Simulation summary

Within HSE06, Cu$_{9}$In$_{2}$Ge (I4/mmm) (I4/mmm order with 56% unlike pairs) is found to have a calculated band gap E$_{g}$ of 0.00 eV.
Within SevenNet-l3i5 (machine-learned potential), La2Ni4InSi3 (P-4m2) is found to have a volume of 17.1 Å3/atom.
SrPb$_{3}$ (Pm-3m) was studied in HSE06, where its calculated band gap E$_{g}$ equals 0.00 eV. Measurements on SrPb3 (Pm-3m) find a band gap of 0 eV (a metal, no gap).
Ba$_{3}$Cu$_{2}$P$_{4}$ (C2/m) was studied in GGA-PBEsol, where its volume equals 22.1 Å3/atom.
V4Mn (I4/m) was studied in GGA-PBEsol, where its bulk modulus B equals 220 GPa.
LaPd$_{4}$Al (Cmmm) was studied in r²SCAN, where its enthalpy of formation equals -0.90 eV per atom.
Si$_{3}$GeC$_{4}$ (Cm) (Cm order with 42% unlike pairs) was studied in GGA-PBEsol, where its volume equals 10.7 Å3/atom.
Within r2SCAN+rVV10, C$_{10}$H$_{7}$P$_{3}$ (P-1) is found to have an enthalpy of formation of 0.16 eV per atom.
Mn$_{3}$FeNi$_{2}$ (P4/mmm) was studied in GGA-PBEsol, where its magnetic moment per atom equals 1.95 Bohr magnetons per atom.
Ta$_{3}$Zn (Pm-3n) (on the lattice of Ta3Au) was studied in GGA-PBEsol (remark: doubtful), where its D(E) averaged from about 0.2 eV below to about 0.2 eV above E$_{F}$ equals 1.359 states/eV per atom.
MnNi$_{2}$ (Immm) was studied in LDA (remark: not the ground state), where its magnetic moment per atom equals 0.51 Bohr magnetons per atom.
Zr$_{2}$N$_{2}$O (I4/mmm) (+3% biaxial strain in the (100) plane, other dimensions held) was studied in GLLB-SC (remark: doubtful), where its directionally averaged hole effective mass (harmonic mean) equals 0.860 m0.